First-principles data

formula, symmetry, case, theory, remark, result
Ba2OI2, Ibam, -, HSE, -, calculated band-gap energy 4.02 eV
CuNiPd3Sr5, No. 36, -, r²SCAN, -, volume per atom 27.1 Å^3/atom
double perovskite Ba2O6WZn, -, "ion: H, by: interstitial, directions: 1", "r2SCAN (on a learned potential's structures, which DFT didn't relax again where its forces were small, with any size correction from that potential's own relaxations)", -, H interstitial migration barrier 0.79 eV
GaAs grown at 760 °C (anion share 0.5) with Zn at a doping level of 10^16.8 cm⁻³, -, -, HSE (33% exact exchange) defect energies in mass action, an upper limit, log10 of the compensating charge concentration in cm⁻³ 12
ClFZr, No. 166, -, HSE06+D3, -, calculated lowest direct bandgap 2.42 eV; crystal density 4.88 g/cm^3; energy relative to competing phases 193 meV/atom
N5RbZr4, No. 166, (0001) slab, r2SCAN+rVV10, -, work function φ 2.51 eV
TlBiBrCl5, C2/m, -, vdW-DF3-opt2, -, crystal density 4.77 g/cm^3; energy relative to competing phases 77 meV/atom
BiCd2O2(PO4), Cmc21, -, "a hybrid's calculation of manganese's light (HSE06 ΔSCF on r2SCAN+U's structure, scaled to measurement)", -, Eem(Mn²⁺) 1.93 eV
"NbN electrode on a HfO2/SiO2 gate dielectric (1.4 nm/0.8 nm) with oxygen, contact and second planes containing respectively 3 nitrogen, 4 hafnium and 4 carbon", -, -, drift-diffusion with the PBEsol barrier (HSE06 oxide band edges), -, threshold gate voltage -0.394 V
"Si: silicon with 2 B added and 1 Si removed, structure f05052", -, -, r²SCAN, -, energy relative to the starting structure -0.51 eV
Li2NiF4, Cmmm, -, r²SCAN, -, magnetic moment per atom 0.00 μB per atom
ordered Cs0.5Li0.5ZnSb, No. 164, -, r²SCAN, -, formation energy from the elements -0.47 eV/atom
SSeZr, No. 12, (4 0 -3) slab, r2SCAN+rVV10, may be polar, specific surface energy 0.33 J m⁻²
Zn(fluoropyrazine)2SiF6 at −1.5% strain, -, -, VASP (PBE-D3), -, largest free sphere diameter Df 3.10 angstrom; CO2 binding strength 51.4 kJ/mol; C2H2 binding strength 57.6 kJ/mol; magnitude of the Xe adsorption energy 31.9 kJ/mol
Al2Hf5N8, P-3m1, -, r²SCAN, -, magnetic moment per atom 0.00 μB per atom
MFS polymorph of GeO2 at a temperature of 320 K and a pressure of 6 bar, -, -, PBE-D3(BJ), -, ΔE vs. quartz 16.5 kJ/mol per T
Pt4PbP6, C2/c, -, r²SCAN, -, magnetic moment per atom 0.00 μB per atom
Sr3AsN, Pm-3m, (100) surface, r2SCAN+rVV10, may be polar, specific surface energy 0.91 J m⁻²
InOCl, P4/nmm, -, HSE, -, calculated band-gap energy 1.45 eV
LiAlGeO4, Imma, (211) surface, r²SCAN, may be polar, specific surface energy 1.57 J m⁻²
H3CO–Si(O)–Si–OH dimer reconstruction, -, -, GGA-PBE, -, strain and steric energy penalty 0.86 eV per dimer; IE 4.05 eV
Li2Ni2O3, No. 47, -, r²SCAN, -, volume per atom 9.2 Å^3/atom
AlBaSi, No. 187, (10-11) slab, GGA-PBE, -, specific surface energy 0.61 J m⁻²
HLi3O2, No. 46, -, rev-vdW-DF2, -, magnetic moment per atom 0.00 μB per atom
Ca6O12Te, No. 148, -, r²SCAN, -, volume per atom 13.6 Å^3/atom
TaTe2I2, P-1, -, r2SCAN+rVV10, -, crystal density 6.88 g/cm^3; energy relative to competing phases 58 meV/atom; cohesive energy 3.62 eV/atom
nickeline (AsNi), No. 194, -, r²SCAN, -, magnetic moment per atom 0.00 μB per atom
Ba2C6Th, No. 65, -, r2SCAN+rVV10, -, magnetic moment per atom 0.00 μB per atom
Ca3Sn4Se7, R-3m, -, r2SCAN+rVV10, -, volume per atom 26.8 Å^3/atom
LiPtSr2, No. 225, -, r²SCAN, -, formation energy from the elements -0.41 eV/atom
AlB2-type NbB2, P6/mmm, (11-22) surface, r²SCAN, -, specific surface energy 2.07 J m⁻²
BaNO2Ta, No. 123, -, r2SCAN+rVV10, -, crystal density 8.83 g/cm^3; cohesive energy 6.87 eV/atom